First-principles data

CdSbO2Cl (#12) was studied in r²SCAN+D3(BJ)-ATM, where its atomic volume equals 17.3 Å^3/atom.
Cr2PdTe6 (#162) (+1% [11-20] uniaxial strain) was studied in r²SCAN+rVV10, where its atomic volume equals 26.0 Å^3/atom.
Sn2Si4C3Ge3 (#25) ((010)-plane biaxial strain: -1%) was studied in MACE-MPA-0 (machine-learned potential), where its atomic volume equals 17.4 Å^3/atom.
cadmium iodide (#166) was studied in MACE-MPA-0+D3(BJ) (machine-learned potential), where its atomic volume equals 35.2 Å^3/atom. Measurements on CdI2 (P3m1) find a volume of 35.48 Å³/atom (diffraction).
Within GFN1-xTB (tight binding), Ag8Ga (#139) is found to have an atomic volume of 18.7 Å^3/atom.
Y4AlAs5 (#87) was studied in DFT (r2SCAN), where its atomic volume equals 23.6 Å^3/atom.
Within rev-vdW-DF2, Be2Cl3I (#8) is found to have an atomic volume of 25.7 Å^3/atom.
Within DFT (r2SCAN), Cs3K3Bi2 (#156) is found to have an atomic volume of 51.8 Å^3/atom.
scandium oxyiodide (#12) ((100)-plane biaxial strain: -2%) was studied in r²SCAN+D3(BJ), where its atomic volume equals 21.6 Å^3/atom.
Within PET-OMat-S (machine-learned potential), Rh8Co (#139) (at 2 GPa) is found to have an atomic volume of 13.6 Å^3/atom.
BaAu2Ge (P63/mmc) was studied in DFT (PBEsol), where its atomic volume equals 25.1 Å^3/atom.
VSn4Te10 (#164) was studied in rVV10, where its atomic volume equals 31.7 Å^3/atom.